Calculated properties

ScVAs2 [R-3m, #166], -1.6% isotropic strain within the (0001) plane / PET-OMat-S (machine-learned potential) / volume 17.9 Å³/atom
ordered W0.75Mo0.25S2, isolated sheet / PW91 / ionization energy 5.85 eV
Hf2AuCuSi4 [P-4m2], -0.8% biaxial strain in the (110) plane / PBEsol / volume 15.4 Å³/atom
WReSSe3, isolated sheet, in-plane ε_xx = ε_yy = +1.5% / PBEsol (remark: doubtful) / work function 4.16 eV
Mn6GaSn [P-6m2, #187] / revPBE / density of states within about 0.2 eV of the Fermi level 1.241 states/eV per atom / spin polarisation near the Fermi level 33.30 % / largest spin moment on one atom 1.648 μB
TiMo [Cmmm, #65], under +1.2% shear between [100] and [010] / PBEsol / mean distance to the nearest neighbour 2.639 Å / shortest distance from Ti to its first shell of neighbours 2.639 Å / longest distance from Ti to its first shell of neighbours 3.139 Å
CdIn2S4 [Fd-3m, #227] / AM05 / volume 23.0 Å³/atom; vs observed: volume = 22.48 Å³/atom (diffraction)
TiSiC2 [P3m1, #156], cell parameters taken from HfSiC2 / HSEsol / theoretical smallest direct gap 1.581 eV
CaZnW2O8 [P2] / PET-OMAD-S (machine-learned potential) / volume 11.9 Å³/atom
InAl2N3 [Cm, #8] / PBEsol / volume 12.0 Å³/atom
w-BN [P63mc, #186], -2.4% isotropic strain within the (0001) plane / PET-OMAD-S (machine-learned potential) / energy relative to the unstrained cell 23.01 meV/atom / mean in-plane stress, positive in tension -27.27 GPa
Fe3Ga [Pm-3m], on the lattice of Fe3Si / SevenNet-l3i5 (machine-learned potential) / lowest optical phonon at the zone centre (negative if imaginary) 172.2 cm⁻¹
V2Hf2S7Se [P3m1, #156] / PET-OMat-S (machine-learned potential) (remark: doubtful: it includes the strain energy of another functional's geometry) / formation energy -1.12 eV/atom
CuInS2 [P63/mmc, #194] / PBE / formation energy -0.39 eV/atom; vs observed: CuInS2 (I-42d): formation enthalpy = -221.7 kJ/mol, or -0.5744 eV/atom
ZnSc2O4 spinel / PBEsol / mean electron effective mass 0.43 m_e
TaS2, isolated sheet / revPBE / mean in-plane Young's modulus of the sheet 90.20 N/m
AgO [P42/mmc, #131] / PBEsol (remark: without LO-TO splitting) / highest zone-center phonon frequency 477 cm-1
RbLaAsCl [R3m, #160], +1% isotropic strain within the (0001) plane / PBE+D3(BJ) / energy relative to the unstrained cell 1.238 meV/atom / mean in-plane stress, positive in tension 0.587 GPa
Ti2Ta [P3m1] / LDA / volume 16.4 Å³/atom
orthorhombic GeS, under uniaxial strain of +1% in the [010] direction / HSE06@PBE / theoretical smallest direct gap 1.834 eV; vs observed: unstrained GeS (Pnma): smallest direct gap = 1.6 eV (single crystal, room-temperature absorption)
CuAu-ordered Ga0.5Al0.5N [P-4m2, #115], +2% isotropic strain within the (001) plane / HSE06@PBE / theoretical band gap 3.84 eV
RuIr3O8 [R-3] / LDA (remark: doubtful: it includes the strain energy of another functional's geometry) / formation energy -1.18 eV/atom
CaAg2GeO4 [I-42m, #121] / LDA / shear modulus (Hill average) 10.35 GPa / Young's modulus (Hill average) 30.08 GPa / elastic constant C11 131.4 GPa / elastic constant C12 109.2 GPa / elastic constant C13 98.53 GPa
ordered Cd0.5Hg0.5Se [P-4m2, #115] / r2SCAN (remark: without LO-TO splitting) / highest zone-center phonon frequency 178 cm-1
Mg5HgO6 [C2/m, #12] / PBE / volume 10.6 Å³/atom
MgHfN2 [I-42d, #122] / PBE / theoretical smallest direct gap 2.617 eV
CoNiSi2 [Pmn21], -0.5% biaxial strain in the (100) plane / PBE / longest distance from Co to its first shell of neighbours 2.743 Å / strain normal to the (100) plane 0.894 %
SrPbS3 [R3m] / PBEsol / density of states within about 0.2 eV of the Fermi level 0.268 states/eV per atom
ordered Cd0.5Zn0.5Se [P-4m2, #115] / AM05 / mean electron effective mass 0.07 m_e
BaCo2As2 [I4/mmm, #139], cell parameters taken from SrCo2As2 / PBEsol / density of states within about 0.2 eV of the Fermi level 0.761 states/eV per atom / spin polarisation near the Fermi level 23.41 % / largest spin moment on one atom 0.469 μB
Hg3Zn [Pm-3m] / r2SCAN (remark: doubtful) / mean Fermi velocity 12.46 10⁵ m/s
Ba2SnTiO6 [P4/mmm, #123], -0.8% isotropic strain within the (001) plane / r2SCAN / theoretical band gap 3.13 eV